Computed values

crystal & space group & case & theory & remark & result & measured \\
\hline
PbSnZr$_{2}$O$_{6}$ & #123 & - & SevenNet-l3i5 (machine-learned potential) & - & stiffness matrix element C44 49.37 GPa & - \\
NbW$_{2}$ReTe$_{8}$ & #25 & - & HSEsol & - & theoretical minimum direct band gap 1.000 eV & - \\
Zn2SeTe & P3m1 & - & PBEsol & - & v$_{L}$ (polycrystal) 4.013 km s⁻¹; transverse acoustic velocity v$_{T}$ in polycrystalline form 2.125 km s⁻¹; Θ$_{D}$ (elastic) 241.3 K & - \\
Ta$_{4}$Ag & #139 & - & PBEsol & - & mass density 15.77 g/cm3; mean nearest-neighbour (NN) spacing 2.827 Å; a 3.323 Å; lattice parameter c 15.86 Å; average of the 14 shortest interatomic distances from the Ta site 3.021 Å & - \\
Cd$_{2}$Mn$_{3}$O$_{8}$ & #12 & - & WC & - & average volume per atom 11 Å3/atom & volume 11.22 Å³/atom (diffraction) \\
K$_{2}$TaNbS$_{6}$ & #123 & - & LDA & doubtful & near-Fermi-level density of states (DOS, window half-width ≈ 0.2 eV) 0.334 states/eV per atom & - \\
GaAl3As4 & Amm2 & +3% uniaxial strain along [100], other dimensions held & HSE06@PBE & - & theoretical minimum direct band gap 1.581 eV & unstrained Ga0.25Al0.75As (alloy, F-43m): smallest direct gap 2.42 eV (300 K, Schottky barrier photoresponse) \\
Cd2AsI & - & sheet, on the lattice of Cd2AsBr & HSE06 & doubtful & electron affinity χ 3.7 eV & - \\